First-principles data

| Crystal | Space group | System | Theory | Result | lab value |
|---|---|---|---|---|---|
| ScHfIr8 | Amm2 | no spin | r2SCAN | shear modulus 168 GPa; Young's modulus 425 GPa | - |
| SnI2 | Pnma | - | HSE06 | computed band gap 2.58 eV | SnI2 (C2/m): band gap 2.4 eV |
| trigonal YMg2Ag3 | P-3m1, #164 | - | r2SCAN | density 6.31 g/cm³; energy above competing phases 30 meV/atom; cohesive energy 2.93 eV/atom; states at Fermi level 0.38 per eV per atom | - |
| triclinic Ni9Ga | P-1, #2 | - | PBE | largest atomic moment 0.52 μB; magnetisation 0.43 T; size of the spin polarisation at Fermi level 73 %; lead of parallel spins over the best other order 24 meV per magnetic atom | - |
| Cs2RhOCl5 | Cmcm | - | r2SCAN+rVV10 | density 3.80 g/cm³; energy above competing phases 65 meV/atom; cohesive energy 3.33 eV/atom | - |
| tetragonal KCr2P2 | I4/mmm, #139 | - | r2SCAN+rVV10 | volume 20.7 Å³/atom | - |
| tetragonal LuScPtZn | P4/nmm, #129 | - | r2SCAN | energy of formation -0.89 eV/atom | - |
| cubic Cs2SeCl6 | Fm-3m, #225 | - | DD-RSH-CAM with spin-orbit coupling | computed band gap 4.43 eV | - |
| trigonal BaZnO2 | P3_121, #152 | - | PBE | volume 17.3 Å³/atom | volume 17.00 Å³/atom (diffraction) |
| orthorhombic CaLaNi10H | Cmmm, #65 | - | r2SCAN | density 7.63 g/cm³; energy above competing phases 50 meV/atom; cohesive energy 4.38 eV/atom; states at Fermi level 0.76 per eV per atom | - |
| LiBiSe2 | P-3m1 | compare: structure | RPBE against the same structure | energy in RPBE above the lower structure in its try's report 18 meV per atom | - |
| rhombohedral Ca3RhO6 | R-3c, #167 | transition: Néel | r2SCAN linear response, mean field | mean-field Néel temperature by linear response 100 K | - |
| tetragonal Yb3Ga4Al5 | P4/mmm, #123 | - | r2SCAN | energy of formation -0.43 eV/atom | - |
| orthorhombic SrAg2GeSe4 | I222, #23 | - | HSEsol | energy of formation -0.79 eV/atom | - |
| rhombohedral MnTc(BO3)2 | R-3, #148 | - | r2SCAN+U | energy of formation -2.30 eV/atom | - |
| TaWRe | Cmmm | - | r2SCAN | shear modulus 155 GPa; Young's modulus 397 GPa | - |
| rhombohedral KInO2 | R-3m, #166 | - | PBE | density 5.13 g/cm³; energy above competing phases -84 meV/atom; cohesive energy 3.91 eV/atom | - |
| monoclinic CoNi11In6 | Cm, #8 | - | PBEsol | net moment 0.00 μB/atom | - |
| orthorhombic CdFeF5 | Immm, #71 | - | r2SCAN+U | density 4.30 g/cm³; energy above competing phases 41 meV/atom | - |
| NiV2Br6 | R-3 | - | r2SCAN+rVV10 | splitting of the conduction edge between the spins 0.00 eV | - |
| tetragonal LaB2C2 | P4/mbm, #127 | - | r2SCAN | bulk modulus 169 GPa | - |
| monoclinic Ba(OH)2 | Cc, #9 | - | r2SCAN+rVV10 | volume 12.0 Å³/atom | Ba(OH)2 (P21/c): volume 12.37 Å³/atom (100 K, diffraction) |
| rhombohedral KGdSe2 | R-3m, #166 | - | r2SCAN | density 4.96 g/cm³; energy above competing phases -195 meV/atom; cohesive energy 4.50 eV/atom | - |
| Th3P4-type U3Sb4 | - | - | r2SCAN | energy of formation -0.64 eV/atom | formation enthalpy -450 kJ/mol (298.15 K, direct reaction calorimetry) |
| trigonal RbBaAlF6 | P3m1, #156 | - | HSE06 | computed least direct gap 9.86 eV; density 4.64 g/cm³; energy above competing phases 12 meV/atom | - |
| orthorhombic LuAlSe3 | Pnma, #62 | gap: HSE06, wavelength: 589, thickness: 500 | r2SCAN+rVV10 with independent particles and HSE06's gap, at long wavelengths | long-wave refractive index by independent particles 2.39; long-wave birefringence by independent particles 0.094 | - |
| Zr2Fe3Al | R-3m | - | r2SCAN | net moment 0.00 μB/atom | - |
| tetragonal CaBiF6 | P4_2/m, #84 | - | PBEsol | volume 13.8 Å³/atom | - |
| rhombohedral Mn4Co4CuSn | R-3m, #166 | - | PBE | volume 12.7 Å³/atom | - |
| P3-NaVS2 | - | - | r2SCAN | density 3.15 g/cm³; energy above competing phases 20 meV/atom; cohesive energy 4.22 eV/atom | - |
| La2FeO2S2 | Pccm | double counting: following, kelvin: 600 | PBEsol+DMFT at 600 K, paramagnetic | gap of the paramagnet by DMFT 1.1 eV; paramagnet's largest lasting local moment along one axis by DMFT 3.7 μB; largest instantaneous local moment along one axis by DMFT 3.73 μB | - |
| α-Li2O | - | - | r2SCAN | density 2.08 g/cm³; cohesive energy 3.98 eV/atom | density 2.013 g/cm³ (CaF2 type), cohesive energy 275.99 kcal/mol (single crystal, 0 K) |